Crystal  Symmetry  Case  Theory  Remark  Result  measured
NbS3Se3W2  P3m1  -  MS-B86bl  -  density of states within about 0.4 eV of the Fermi level 0.258 states/eV per atom  -
(110)-oriented AgIn4La5 surface  P4/mmm  10.4 Å slab  r2SCAN+SOC  doubtful: it includes the strain energy of another functional's geometry  surface energy 0.76 J/m2  -
ordered W0.625Mo0.375  R32  -  r2SCAN meta-GGA  -  volume 16.0 Å³/atom  -
BrCdI5InRb  P1  -  MACE-MPA-0+D3(BJ) (machine-learned potential)  doubtful: it relaxed to a cell whose proportions differ from the given one's by over 8%  bulk modulus 13 GPa  -
Fe3Li4NbO12  P2  V_Li^{0} (site 4 of 4), 40-site supercell, all Δμ = 0 relative to the elemental phases  r2SCAN meta-GGA  not the ground state  formation energy 5.19 eV  -
ordered Rb2Se0.5Te0.5  R-3m  -  DFT (PBEsol)  -  volume 45.8 Å³/atom  -
CuGaZr4  I422  Zr_Ga^{0}, 24-site supercell, all Δμ = 0 relative to the elemental phases  MACE-MPA-0 (machine-learned potential)  doubtful: it relaxed to a cell whose proportions differ from the given one's by over 8%  formation energy 1.97 eV  -
(100)-oriented trimanganese silicide surface  Pmmn  4.1 Å slab  PET-OMat-S (machine-learned potential)  -  surface energy 1.84 J/m2  -
C21Hf2Mo9W10  P31m  dopants on nearby sites  r2SCAN meta-GGA  doubtful  interaction energy of the pair (negative for attraction) 0.140 eV  -
HfZrMo  I4mm  (100) surface, 8.4 Å film  r2SCAN meta-GGA  -  density of states within about 0.2 eV of the Fermi level 1.231 states/eV per atom  -
Ge2HfNi2  I4/mmm  -  WC  -  calculated band gap 0.00 eV  -
Al3NbRu6Ti2  P-3m1  Mn_Nb, 1 in every 4 substituted  DFT (PBEsol)  -  substitution energy 0.97 eV  -
ordered Mg0.625Zn0.375O  I4/mmm  -  DFT (PBEsol)  -  calculated widest gap near the Fermi level 1.980 eV; calculated gap between filled and empty levels 1.980 eV  -
(0001)-oriented HfPd3 surface  R-3m  18.3 Å slab  PET-MAD-S 1.6 (machine-learned potential)  -  surface energy 1.80 J/m2  -
GaHfTiZn  I-4m2  -  AM05  -  density of states within about 0.4 eV of the Fermi level 0.775 states/eV per atom  -
Al4As3Ga2P3  P3m1  Ge_Ga (site 1 of 2), 1 in every 8 substituted  r2SCAN meta-GGA  doubtful: the moment doesn't fit the electron count, so bands are partly filled on this k-mesh  net spin moment of the cell 0.556 μB; largest spin moment on one atom 0.084 μB  -
HfTiS4  P21  (100) surface, 11.6 Å film  HSE06 hybrid DFT  -  calculated band gap 1.35 eV  -
Ca4MgAu  F-43m  Cu substituting for Mg, 1 in 4  r2SCAN meta-GGA  -  lattice constant a 14.51 Å; mean distance from the doped site to its 12 nearest neighbours 3.453 Å; change in volume per atom -2.565 %  -
Ag2TeI6  P-31m  -  rVV10  -  lowest optical phonon at the zone centre (negative if imaginary) 12.05 cm⁻¹  -
Ga3La2PdPt4  C222  Zn_Ga (8-fold site), 1 in every 9 substituted  r2SCAN meta-GGA  -  lattice constant a 5.828 Å; lattice constant b 5.871 Å; lattice constant c 11.33 Å; mean distance from the doped site to its 8 nearest neighbours 2.783 Å; change in volume per atom -0.173 %  -
Sr4MoVO8  Cmmm  -  HSE06 hybrid DFT  -  density of states within about 0.4 eV of the Fermi level 0.021 states/eV per atom; spin polarisation near the Fermi level 73.77 %; largest spin moment on one atom 1.468 μB  -
F11Hf2NaV  C2/m  Cl_F (site 1 of 5), 1 in every 22 substituted  r2SCANh  -  calculated widest gap near the Fermi level 3.408 eV; calculated gap between filled and empty levels 3.132 eV; net spin moment of the cell 6 μB; largest spin moment on one atom 2.443 μB  -
MgHfZrPd  P4mm  (110) surface, 9.2 Å film  HSE06 hybrid DFT  -  density of states within about 0.2 eV of the Fermi level 0.607 states/eV per atom  -
NiRh2Zn3  P-3m1  Ga_Zn (next to 1 Ni, 7 Rh and 6 Zn), 1 in every 18 substituted  DFT (PBEsol)  -  density of states within about 0.4 eV of the Fermi level 0.463 states/eV per atom  -
Sc3Se2Si  C2/c  -  DFT (PBEsol)  -  density of states within about 0.4 eV of the Fermi level 0.320 states/eV per atom  -
(001)-oriented IrPdSr4 surface  C2/c  6.4 Å slab  HSE06 hybrid DFT  -  density of states within about 0.2 eV of the Fermi level 0.560 states/eV per atom  -
AcAsAuH  P3m1  V_Ac^{0}, calculated in a cell of 32 atoms  r2SCAN meta-GGA  -  mean outward shift of the defect site's first shell of neighbours 0.039 Å; largest shift of a host atom 0.094 Å  -
Ga3In5Se6Te2  P3m1  Ga_In^{0} (site 5 of 5), 48-site supercell, all Δμ = 0 relative to the elemental phases  PET-OMat-S+D3(BJ) (machine-learned potential)  -  formation energy -0.06 eV  -
CdHgIn8Sb8Se2  Cm  -  r2SCAN meta-GGA  -  volume 34.2 Å³/atom  -
CuAlTe2  I-42d  Pb substituting for Cu, 1 in 8  HSE06 hybrid DFT  -  calculated widest gap near the Fermi level 1.355 eV; calculated gap between filled and empty levels 0.000 eV  undoped CuAlTe2 (I-42d): band gap = 2.06 eV
CoF6Pt  R-3  Ga_Co, 1 in every 4 substituted  PBEsol+SOC  -  net spin moment of the cell 8.034 μB; largest spin moment on one atom 2.629 μB; largest orbital moment on one atom, in size 0.093 μB  -
NiSiTh  I4_1md  -  r2SCAN meta-GGA  -  density of states within about 0.2 eV of the Fermi level 0.772 states/eV per atom  -